Simulation summary

When Cs2NiF4 in I4/mmm, tetragonal is calculated with MACE-MPA-0 (machine-learned potential), the K_0 is 36 GPa.
We ran PET-MAD-S 1.6 (machine-learned potential) on Sr4Zn3Si in Pmm2, orthorhombic (remark: without LO-TO splitting) and found that its ω_max(Γ) is 235 cm-1.
When Co3NiIn12 in Amm2, orthorhombic (at a pressure of 3 GPa) is calculated with r²SCAN, the lattice parameter a is 7.009 angstrom, the lattice constant b is 9.552 angstrom, the c-axis length is 9.530 angstrom, the theoretical density is 8.397 g/cm^3, the mean nearest-neighbour distance is 2.574 angstrom and the minimum first-shell coordination distance d_min of Co is 2.559 angstrom.
We ran GGA-PBEsol on TaWNb2Si4P4 in I4mm and found that its K_0 is 193 GPa.
We ran MS0 on Pb2Sc2S3Po2 in P-3m1, trigonal (remark: doubtful: it includes the strain energy of another functional's geometry) and found that its formation enthalpy is -0.93 eV per atom.
When K2S3 in Cmc21 (+2.4% uniaxial strain along [100]) is calculated with HSE, the calculated lowest direct band-gap energy E_dir is 2.295 eV.
When zinc blende Si0.5Ge0.5 in F-43m, cubic (+1% [001] uniaxial strain) is calculated with GGA-PBEsol, the electron effective mass is 0.27 m₀.
We ran MACE-MPA-0 (machine-learned potential) on Co3Ni5 in I-4m2 (on the lattice of Rh3Ni5) and found that its K_0 is 113 GPa.
When Pt5CuP in P4/mmm, tetragonal (-2.4% [100] uniaxial strain) is calculated with DFT-LDA, the atomic volume is 14.4 A^3/atom.
When CdGa4P4S in R3m, rhombohedral (+1.5% equibiaxial strain in (10-10)) is calculated with HSE, the calculated lowest direct band-gap energy E_dir is 2.142 eV, the strain energy E_s is 4.491 meV/atom and the half-trace of the in-plane stress tensor (compression negative) is 2.200 GPa.
We ran mBJ on Rb3IrH6 in Fm-3m (at 3 GPa) and found that its 50th-percentile optical transition energy is 9.324 eV.
When FeSi2 in Fm-3m is calculated with r²SCAN, the atomic volume is 12.7 A^3/atom. Experimentally, FeSi2 (P4/mmm) has a volume of 12.47 Å³/atom (diffraction).